| crystal | symmetry | system | functional | remark | result | observed |
|---|---|---|---|---|---|---|
| F6MoSb | R-3, No. 148 | - | r2SCAN | doubtful: two programs disagree under PBEsol | unit-cell edge length a 5.367 Å; cell length c 15.18 Å | - |
| LiLuS2 | I41/amd | - | r2SCAN | - | unit-cell edge length a 5.318 Å; cell length c 10.99 Å; calculated density 5.256 g/cm^3; average distance from each atom to its closest neighbor 2.661 Å; mean Lu–neighbor distance (6 nearest neighbors) 2.661 Å | - |
| CdPb6STe6 | R3m, No. 160 | (0001) in-plane biaxial strain of -0.75% | HSE06 | - | unit-cell edge length a 4.475 Å; cell length c 77.72 Å; calculated density 7.957 g/cm^3; average distance from each atom to its closest neighbor 3.149 Å; min. Pb–1NN distance 3.024 Å; maximum first-shell Pb–neighbour separation r_max 3.247 Å | - |
| Al2As4In5P3 | R3m, No. 160 | - | HSE06 | - | unit-cell edge length a 4.167 Å; cell length c 71.62 Å; calculated density 4.722 g/cm^3; average distance from each atom to its closest neighbor 2.516 Å; min. P–1NN distance 2.362 Å; maximum first-shell P–neighbour separation r_max 2.569 Å | - |
| Mn3Pt | Pm-3m, No. 221 | - | PBEsol | - | unit-cell edge length a 3.593 Å; calculated density 12.88 g/cm^3; average distance from each atom to its closest neighbor 2.541 Å; mean Mn–neighbor distance (12 nearest neighbors) 2.541 Å | - |
| CdHgSe4Zn2 | Cm, No. 8 | under uniaxial strain of +2% in the [100] direction | HSE06 | - | unit-cell edge length a 15.79 Å; cell parameter along the b axis 4.158 Å; cell length c 7.283 Å; calculated density 6.005 g/cm^3; average distance from each atom to its closest neighbor 2.526 Å; min. Cd–1NN distance 2.638 Å | - |
| AuCu5 | P4/mmm, No. 123 | - | PBEsol | - | unit-cell edge length a 2.678 Å; cell length c 10.34 Å; calculated density 11.52 g/cm^3; average distance from each atom to its closest neighbor 2.520 Å | - |
| AlIr2SiSr2 | P4mm, No. 99 | (001) in-plane biaxial strain of -4.5% | r2SCAN | - | unit-cell edge length a 4.064 Å; cell length c 8.766 Å; calculated density 7.050 g/cm^3; average distance from each atom to its closest neighbor 2.651 Å; min. Ir–1NN distance 2.345 Å; maximum first-shell Ir–neighbour separation r_max 2.432 Å | - |
| vacancy-ordered double perovskite rubidium hexachlorozirconate | - | - | HSE06 | - | unit-cell edge length a 10.37 Å; calculated density 2.830 g/cm^3; average distance from each atom to its closest neighbor 2.732 Å | a = 10.2 Å (K2PtCl6 type (J1_1)), density 2.94 g/cm³ (298 K) |
| RhSn2 | I4/mcm, No. 140 | - | r2SCAN | - | unit-cell edge length a 6.435 Å; cell length c 5.710 Å; calculated density 9.562 g/cm^3; average distance from each atom to its closest neighbor 2.802 Å; min. Rh–1NN distance 2.802 Å; maximum first-shell Rh–neighbour separation r_max 2.855 Å | a = 6.41, c = 5.656 Å (C16, phase stable above 500 C); RhSn2 (CoGe2 type): density 9.39 g/cm³ (low-temperature form) |
| HfNiS4Zr | Cm, No. 8 | (001) in-plane biaxial strain of +1% | r2SCAN | - | unit-cell edge length a 13.31 Å; cell parameter along the b axis 3.710 Å; cell length c 6.267 Å; calculated density 5.581 g/cm^3; average distance from each atom to its closest neighbor 2.360 Å; min. Hf–1NN distance 2.497 Å | - |
| MgNiO2 | I41/amd | +2% biaxial strain in the (001) plane | HSE06 | not the ground state | unit-cell edge length a 4.279 Å; cell length c 8.265 Å; calculated density 5.049 g/cm^3; average distance from each atom to its closest neighbor 2.065 Å; min. Ni–1NN distance 2.068 Å; maximum first-shell Ni–neighbour separation r_max 2.139 Å | - |
| Ir2VZn | P4/mmm, No. 123 | (001) in-plane biaxial strain of +2% | r2SCAN | - | unit-cell edge length a 2.882 Å; cell length c 6.670 Å; calculated density 15.01 g/cm^3; average distance from each atom to its closest neighbor 2.619 Å; min. Ir–1NN distance 2.605 Å; maximum first-shell Ir–neighbour separation r_max 2.882 Å | - |
| Hg4S3Se3Zn2 | P3m1, No. 156 | - | r2SCAN | - | unit-cell edge length a 4.131 Å; cell length c 20.66 Å; calculated density 6.887 g/cm^3; average distance from each atom to its closest neighbor 2.504 Å; min. S–1NN distance 2.324 Å; maximum first-shell S–neighbour separation r_max 2.564 Å | - |
| CuGe3La3 | Imm2, No. 44 | (001) in-plane biaxial strain of -3% | r2SCAN | - | unit-cell edge length a 4.066 Å; cell parameter along the b axis 4.334 Å; cell length c 19.04 Å; calculated density 6.910 g/cm^3; average distance from each atom to its closest neighbor 2.727 Å; min. Ge–1NN distance 2.378 Å | - |
| Cl6OsTl | R-3m, No. 166 | - | r2SCAN | - | unit-cell edge length a 9.581 Å; cell length c 8.244 Å; calculated density 4.617 g/cm^3; average distance from each atom to its closest neighbor 2.437 Å | - |
| TaW | Cmm2, No. 35 | - | r2SCAN | - | unit-cell edge length a 3.218 Å; cell parameter along the b axis 4.612 Å; cell length c 13.61 Å; calculated density 17.99 g/cm^3; average distance from each atom to its closest neighbor 2.749 Å | - |
| bismuth-I | - | - | PBEsol | - | unit-cell edge length a 4.528 Å; cell length c 11.63 Å; calculated density 10.08 g/cm^3; average distance from each atom to its closest neighbor 3.080 Å | a = 4.546 Å (rhombohedral), density 9750 kg/m³, or 9.75 g/cm³ (at STP) |
| Ag2CuPt3 | P-3m1, No. 164 | under uniaxial strain of +1% in the [11-20] direction | r2SCAN | - | unit-cell edge length a 2.769 Å; cell length c 13.71 Å; calculated density 15.67 g/cm^3; average distance from each atom to its closest neighbor 2.695 Å; min. Pt–1NN distance 2.621 Å; maximum first-shell Pt–neighbour separation r_max 2.886 Å | - |
| GeBiTe3 | R-3 | +4.5% uniaxial strain along [1-100] | r2SCAN+D3(BJ) | - | unit-cell edge length a 7.585 Å; cell length c 21.37 Å; calculated density 6.415 g/cm^3; average distance from each atom to its closest neighbor 2.675 Å; min. Te–1NN distance 2.594 Å; maximum first-shell Te–neighbour separation r_max 2.604 Å | - |
| lead diselenide (PbSe2) | Pnnm, No. 58 | - | HSE06 | - | unit-cell edge length a 5.704 Å; cell parameter along the b axis 7.383 Å; cell length c 4.591 Å; calculated density 6.274 g/cm^3; average distance from each atom to its closest neighbor 2.595 Å; average Se nearest-neighbor distance 2.356 Å | - |
| β-tellurium trioxide | - | under uniaxial strain of +1.5% in the [0001] direction | r2SCAN | - | unit-cell edge length a 4.904 Å; cell length c 13.26 Å; calculated density 6.337 g/cm^3; average distance from each atom to its closest neighbor 1.917 Å; min. Te–1NN distance 1.917 Å; maximum first-shell Te–neighbour separation r_max 1.917 Å | unstrained TeO3 (R-3c): a = 4.908, c = 13.061 Å (diffraction), density 5.07 g/cm³ |
| K2NbO4Rb | I-42m, No. 121 | - | PBEsol | - | unit-cell edge length a 5.923 Å; cell length c 9.970 Å; calculated density 3.044 g/cm^3; average distance from each atom to its closest neighbor 2.169 Å | - |
| InPd2Sr | P6_3/mmc, No. 194 | under uniaxial strain of +0.5% in the [11-20] direction | r2SCAN | - | unit-cell edge length a 4.614 Å; cell length c 10.27 Å; calculated density 7.254 g/cm^3; average distance from each atom to its closest neighbor 2.810 Å; min. Sr–1NN distance 3.098 Å; maximum first-shell Sr–neighbour separation r_max 3.709 Å | - |